First-principles data

1. W2SSe3 in P3m1, +1% uniaxial strain along [1-100]: PBE+D3(BJ) strain-induced change in total energy 0.974 meV/atom, axial stress under uniaxial loading (tensile positive) 1.879 GPa
2. rubidium tantalum niobium oxide Rb2TaNbO6 in Pm, in the unit cell of K2TaNbO6: BLYP conduction-band effective mass 0.44 mₑ
3. In2B2N3P in P3m1: r2SCAN+D3(BJ) calculated band gap E_g 0.00 eV
4. WTiCSi in R3m: r2SCAN meta-GGA cell volume per atom 13.0 A^3/atom
5. lead yttrium indium selenide Pb2YInSe5 in Cmc21: HSE06@PBE calculated band gap E_g 1.90 eV
6. Ti4Al2CN in P-3m1, at 5 GPa: DFT-LDA calculated band gap E_g 0.00 eV
7. orthorhombic TiNiSi in Pnma: DFT (PBE) cell volume per atom 13.2 A^3/atom; vs experimental value: volume = 13.19 Å³/atom (diffraction)
8. hexagonal-diamond germanium in P63/mmc, -1% uniaxial deformation along [11-20]: PET-MAD-S 1.6 (machine-learned potential) lowest zone-centre optic mode frequency (negative when imaginary) 60.97 cm-1
9. Pt3IrGe2Si2 in Pm: SCAN electronic DOS in a window of about ±0.2 eV centered on the Fermi energy 0.228 states/eV per atom
10. cesium copper oxide CsCuO2 in Cmcm, biaxially strained by -1.5% in the (001) plane: DFT (PBEsol) lattice parameter a 5.181 Å, unit-cell edge length b 11.81 Å, lattice parameter c 5.473 Å, crystallographic density D_x 4.533 g/cm3, average nearest-neighbor distance ⟨d_NN⟩ 2.087 Å, shortest bond length from O to its first coordination sphere 1.825 Å; vs experimental value: CsCuO2 (Cmcm): a = 5.22, b = 12.19, c = 5.43 Å (diffraction, on the paper's own axes)
11. gold iron vanadium oxide AuFeV2O7 in C2, biaxially strained by +1% in the (001) plane: DFT (PBE) cell volume per atom 13.5 A^3/atom
12. beryllium fluoride (BeF2) in Ibam: PET-OMAD-S+D3(BJ) (machine-learned potential) (remark: without LO-TO splitting) maximum zone-center phonon frequency (no LO-TO splitting) 1066 cm-1
13. HfZrNO in R3m: DFT (PBE) heat of formation -2.12 eV atom⁻¹
14. nickel selenide (NiSe), sheet: DFT (PBEsol) average nearest-neighbor distance ⟨d_NN⟩ 2.337 Å, thickness t measured between outermost atomic centres 2.983 Å, lattice parameter a 3.598 Å, average distance from the Ni site to its 8 nearest neighbors 2.441 Å
15. titanium indium aluminum nitride Ti4InAlN2 in P-6m2: DFT (PBEsol) heat of formation -1.26 eV atom⁻¹
16. lithium niobium oxide Li4NbO4 in I4/m, biaxially strained by +0.5% in the (001) plane: DFT (PBEsol) lattice parameter a 7.668 Å, lattice parameter c 3.245 Å, crystallographic density D_x 3.215 g/cm3, average nearest-neighbor distance ⟨d_NN⟩ 1.927 Å, shortest bond length from Li to its first coordination sphere 1.926 Å, longest Li–neighbour distance in the first coordination sphere 2.045 Å
17. zirconium silicate (ZrSiO4) in P-421m: DFT (PBE) cell volume per atom 10.4 A^3/atom; vs experimental value: ZrSiO4 (I41/amd): volume = 10.93 Å³/atom (diffraction)
18. mercuric chloride (HgCl2) in R-3m: vdW-DF-C09 second-order elastic constant C33 33.22 GPa, second-order elastic constant C44 8.50 GPa, Voigt-Reuss-Hill Poisson ratio ν_VRH 0.348
19. Na2CoGeO4 in Pmn21, nonmagnetic calculation: DFT (PBEsol) relative energy (reference: run with ferromagnetic initial moments) 1339 meV per Co atom
20. tantalum dioxyfluoride (TaO2F) in P4/mmm, -2.4% uniaxial deformation along [001]: mBJ calculated band gap E_g 3.05 eV; vs experimental value: unstrained TaO2F (perovskite-type with empty A site, Pm-3m): band gap = 4.1 eV (powder, diffuse reflectance)
21. magnesium yttrium arsenide Mg3Y2As4 in P-43m: DFT-LDA conduction-band effective mass 0.40 mₑ
22. Ag3Zn3Ge2 in Pmm2: PET-OMat-S (machine-learned potential) lowest zone-centre optic mode frequency (negative when imaginary) 48.07 cm-1
23. hafnium niobium vanadium oxide HfNbV2O8 in P2, nonmagnetic calculation: r2SCAN meta-GGA calculated band gap E_g 0.00 eV
24. iron lithium selenide Fe3Li3Se4 in Cm, biaxially strained by -1.5% in the (001) plane: SevenNet-l3i5 (machine-learned potential) (remark: doubtful: it relaxed to a cell whose proportions differ from the given one's by over 8%) strain-induced change in total energy 1.859 meV/atom, half-trace of the in-plane stress tensor (compression negative) -1.010 GPa
25. Cu2NBr in C2: DFT (PBE) lowest zone-centre optic mode frequency (negative when imaginary) 60.76 cm-1
26. In5P2As3 in Imm2, biaxially strained by -0.75% in the (010) plane: PET-OMat-S (machine-learned potential) cell volume per atom 28.0 A^3/atom
27. Ga3AlSb2As2 in Pmm2, biaxially strained by +1% in the (100) plane: DFT (PBEsol) cell volume per atom 26.1 A^3/atom
28. NbW3Se8 in P-6m2, +3% biaxial strain in the (0001) plane, other dimensions held: r2SCAN+rVV10 calculated band gap E_g 0.00 eV
29. Mo4SSe3Te4 in Pm, -2.4% uniaxial strain along [010]: r2SCAN+rVV10 lattice parameter a 5.933 Å, unit-cell edge length b 3.326 Å, lattice parameter c 13.68 Å, crystallographic density D_x 7.157 g/cm3, average nearest-neighbor distance ⟨d_NN⟩ 2.560 Å, shortest bond length from Se to its first coordination sphere 2.530 Å
30. β-molybdenum digermanide in I4/mmm, biaxially strained by -1% in the (001) plane: revTPSS calculated band gap E_g 0.00 eV; vs experimental value: unstrained MoGe2 (phase not stated): band gap = 0 eV (metallic, no gap)
31. SbTaBi2Cl2 in P-6m2: SevenNet-l3i5 (machine-learned potential) (remark: doubtful: it includes the strain energy of another functional's geometry) heat of formation -0.03 eV atom⁻¹
32. antimony trisulfide (Sb2S3), sheet, both in-plane lattice constants changed by +1.6%: DFT (PBE) conduction-band effective mass 0.22 mₑ